| Formula | Symmetry | System | Theory | Calculated energy band gap [eV] | measured |
|---|---|---|---|---|---|
| GeSnO3 | Amm2 | - | GW (G0W0@PBE) | 2.27 | - |
| MgCd5S6 | P3m1 | - | GLLB-SC | 2.75 | - |
| monoclinic WMo3S5Se3 | Cm, #8 | (100)-plane biaxial strain: +2.4% | PBE+D3(BJ) | 0.65 | - |
| trigonal Al3PAs2 | P3m1, #156 | under an applied pressure of 3 GPa | GW (G0W0@LDA) | 1.79 | - |
| trigonal Co2PdPtNi2 | P3m1, #156 | +1.6% [0001] uniaxial strain | r2SCAN+rVV10 | 0.00 | - |
| cubic tin disulfide | Fd-3m, #227 | - | LDA | 0.87 | SnS2 (P-3m1): band gap = 2.34 eV (indirect absorption edge at 5-300 K) |
| hexagonal TiBi | P6_3/mmc, #194 | - | LDA | 0.00 | - |
| MnCoPt6 | P4mm | +1.5% uniaxial strain along [100], other dimensions held | PBEsol | 0.00 | - |
| monoclinic SnGeSSe | Pm, #6 | (001)-plane biaxial strain: +3% | HSE06@PBE | 1.48 | - |
| monoclinic Ge2SiN4 | Pm, #6 | +1% [010] uniaxial strain | HSE06 | 4.64 | - |
| monoclinic In2GeSiO7 | Cm, #8 | -3% [100] uniaxial strain, lateral dimensions fixed | PBEsol | 2.62 | - |
| tetragonal MgZnTe2 | P-4m2, #115 | - | LDA | 1.54 | - |